DFT results

When Al3As5BIn (11-20) (#160) (3.9 Å film) is calculated with HSE06 hybrid DFT, the ionization potential is 5.74 eV. We ran EV93 on Bi_{Hg} in orthorhombic mercury(II) oxide (1 in 16) and found that its calculated widest gap near the Fermi level is 0.636 eV and its calculated gap between filled and empty levels is 0.000 eV. In experiments on undoped HgO (Pnma), the band gap is 1.9 eV (powder). When P3Sc4Te (#194) is calculated with HSE06 hybrid DFT, the bulk modulus is 95 GPa. We ran HSE06 hybrid DFT on a (100)-oriented surface of Au13Cu2 intermetallic (#2) (9.9 Å film) (remark: doubtful: it includes the strain energy of another functional's geometry) and found that its surface energy is 1.03 J/m2. When Sc_{Bi} in anti-ThCr2Si2-type BiLa2O2 (1 in 5) is calculated with PET-OMat-S (machine-learned potential), the substitution energy is 1.84 eV. When a (010)-oriented surface of CsAu2P (cesium gold phosphide) (#63) (14.4 Å film) is calculated with DFT (PBEsol), the electron affinity is 2.38 eV. When a (100)-oriented surface of Rb2PbO3 (rubidium lead oxide) (#62) (9.1 Å film) is calculated with HSE03, the calculated band gap is 1.51 eV. We ran HSE06 hybrid DFT on Sr2AuCu3Sn4 intermetallic (#115) and found that its density of states within about 0.4 eV of the Fermi level is 0.363 states/eV per atom. When Mn_{Cu} (next to 8 Al and 4 Cu) in AgCu2Al4 intermetallic (#107) (1 in 10) is calculated with DFT-LDA (remark: doubtful: the result may owe much to the strain of another method's geometry), the net spin moment of the cell is 2.915 μB and the largest spin moment on one atom is 2.859 μB. When ScGa3Al3N7 (scandium gallium aluminum nitride) (#160) is calculated with BEEF-vdW, the calculated widest gap near the Fermi level is 1.435 eV and the calculated gap between filled and empty levels is 1.435 eV. We ran r2SCAN meta-GGA on a (100)-oriented surface of ScCuB (scandium copper boride) (#63) (5.1 Å film) (remark: doubtful) and found that its density of states within about 0.2 eV of the Fermi level is 0.551 states/eV per atom. When a (11-20)-oriented surface of PtAuBi2 intermetallic (#166) (6.0 Å film) is calculated with r2SCAN meta-GGA, the work function is 4.55 eV.